First-principles data

The (001) surface of rammelsbergite (NiAs2) [Pnnm] (8.8 Å film) was studied in PBE, where its DOS near EF (about ±0.2 eV) equals 0.491 states/eV per atom.
Within PW91, MgCdInGa3O8 [R3m, rhombohedral] is found to have a calculated electronic band gap of 1.70 eV.
Within r2SCAN, a thin (001)-oriented layer of silver monochloride (~11 Å thick, outermost Ag replaced by Li) is found to have a ⟨dNN⟩ of 2.559 Å, a thickness between the outermost atoms of 8.173 Å and a nearest-neighbour distance from a substitution site to the rest of the slab of 2.443 Å.
Within PBEsol, O substituting for N in WMoN2 [P63/mmc] (6.25% O) is found to have a DOS near EF (about ±0.4 eV) of 0.407 states/eV per atom.
The (100) surface of AgPt3Au2 [C2] (4.6 Å film) was studied in r2SCAN, where its surface energy equals 1.20 J/m².
The (110) surface of AlN [F-43m] (12.4 Å film) was studied in PBE+D3, where its calculated smallest valence-to-conduction band gap at the same k-point equals 2.915 eV. Measurements on AlN (F-43m) find a smallest direct gap of 5.93 eV (film, spectroscopic ellipsometry).
O substituting for N (site 2 of 2) in Zr4CN3 [R-3m] (16.7% O) was studied in PBEsol, where its lattice parameter a equals 3.245 Å, its c-axis lattice parameter equals 31.66 Å, its average bond length at the dopant site (6 nearest neighbors) equals 2.309 Å and its change in average atomic volume equals -0.039 %.
Within PBEsol, chalcopyrite silver aluminium diselenide is found to have a highest Γ-point phonon frequency of the simulation cell of 352.6 cm⁻¹.
Within PBE, RuNiAl2(110) [P4/mmm, tetragonal] (film thickness 6.3 Å) (remark: doubtful: it includes the strain energy of another functional's geometry) is found to have a surface energy of 1.90 J/m².
Li8SeS3 [Pm-3m, cubic] was studied in PBE, where its bulk modulus B0 equals 39 GPa.
Within PBEsol+D3(BJ), β-mercury(II) sulfide(110) (film thickness 16.6 Å) is found to have an ionization potential of 5.56 eV. As measured, HgS (phase not stated) has an ionisation energy of 5.9 eV (photoelectric threshold).
Within PET-OMat-S (machine-learned potential), a neutral Al vacancy (site 1 of 3) in GaAl2Sb3 [Cm] (36-atom cell, from the pure elements) is found to have an E_f of 2.22 eV.
ZrTiSi2O8 [Pm, monoclinic] was studied in PBEsol (remark: doubtful), where its CBM effective mass equals 2.47 m_e.
A thin (110)-oriented layer of VFe (~10 Å thick, outermost V replaced by Ti) was studied in PBEsol, where its vacuum work function equals 4.30 eV.
Within PBEsol, a thin (110)-oriented layer of indium monophosphide (~8 Å thick, outermost P replaced by N) is found to have an ionization potential of 4.87 eV.
Within r2SCAN+D3(BJ), a neutral W-site vacancy (V_W) (next to 6 S) in W2Mo2S5Se3 [P3m1, trigonal] (36-atom host supercell) is found to have a mean radial shift ⟨Δr⟩ of the defect's first neighbours (negative if inward) of 0.031 Å and a largest host-atom relaxation distance of 0.315 Å.
Within r2SCAN, Cd2SbAuTe5 [P3m1] is found to have a DOS near EF (about ±0.4 eV) of 0.424 states/eV per atom.
The (11-20) surface of B4N3P [P3m1] (6.7 Å film) was studied in PBEsol, where its electron affinity (EA) equals 3.86 eV.
Within WC, NbMo2(10-10) [P-3m1, trigonal] (film thickness 11.6 Å) (remark: doubtful: it includes the strain energy of another functional's geometry) is found to have a surface energy of 3.15 J/m².
Bi substituting for Si in stishovite (SiO2) [P42/mnm] (1 in 8) was studied in PBE (remark: doubtful), where its net spin magnetization integrated over the cell equals 0.498 μB and its largest atomic spin magnetic moment equals 0.132 μB.
In2CS(11-20) [R3m, rhombohedral] (film thickness 5.8 Å) was studied in PBE, where its ⟨dNN⟩ equals 2.264 Å, its z_max − z_min of the slab's atomic positions equals 4.191 Å and its minimum atomic pair distance r_min equals 2.137 Å.
Cd3Hg2STe4 [Cm, monoclinic] was studied in PBE+D3 (remark: doubtful: it includes the strain energy of another functional's geometry), where its formation energy per atom equals -0.33 eV atom⁻¹.
The (11-20) surface of InGaZnO4 [R3m] (5.0 Å film) was studied in r2SCAN (remark: doubtful: the cell's symmetry or starting geometry may have kept it from a lower structure), where its electron affinity (EA) equals 4.38 eV.
A Ti-on-Fe substitution (Ti_Fe) in rhombohedral bismuth iron oxide [R3c, rhombohedral] (1 of 6 replaced) was studied in r2SCAN, where its lattice parameter a equals 5.598 Å, its c-axis lattice parameter equals 13.87 Å, its average bond length at the dopant site (6 nearest neighbors) equals 1.991 Å and its change in average atomic volume equals 0.749 %.
A freestanding sheet of alpha-stannous selenide [Pnma, orthorhombic] (layer count 1) was studied in PBE, where its ionization potential equals 4.28 eV. Measurements on SnSe (orthorhombic (GeS-type, Pnma)) find an ionisation energy of 4.92 eV ((100) face, XPS secondary cut-off).
B2 nickel monoaluminide(110) (film thickness 12.3 Å) was studied in PW91, where its vacuum work function equals 4.81 eV. As measured, the (110) surface of NiAl (Pm-3m) has a work function of 4.81 eV (CsCl structure (B2), (110) face, photoemission low-energy cutoff).
corundum-type diindium trioxide [R-3c, rhombohedral] was studied in HSE06@PBE, where its calculated electronic band gap equals 2.66 eV. In the lab, it shows a band gap of 3.0 eV (corundum type, approximate).
A freestanding sheet of 1T-chromium ditelluride (4-layer slab) was studied in rev-vdW-DF2, where its ⟨dNN⟩ equals 2.684 Å, its thickness between the outermost atoms equals 21.54 Å and its average interlayer distance d equals 6.121 Å.
nickel sulphide(001) [Fm-3m, cubic] (film thickness 4.7 Å) was studied in PBEsol, where its DOS near EF (about ±0.2 eV) equals 0.974 states/eV per atom.
A freestanding sheet of dibismuth tritelluride was studied in r2SCAN, where its electron affinity (EA) equals 4.40 eV.
Within PBE, the (110) surface of zinc-blende CdS [F-43m] (12.6 Å film) is found to have an electron affinity (EA) of 4.52 eV. As measured, CdS (P63mc) has an electron affinity of 4.5 eV (n-type).
The (110) surface of zinc-blende BP [F-43m] (11.3 Å film) was studied in PBEsol, where its ionization potential equals 5.56 eV.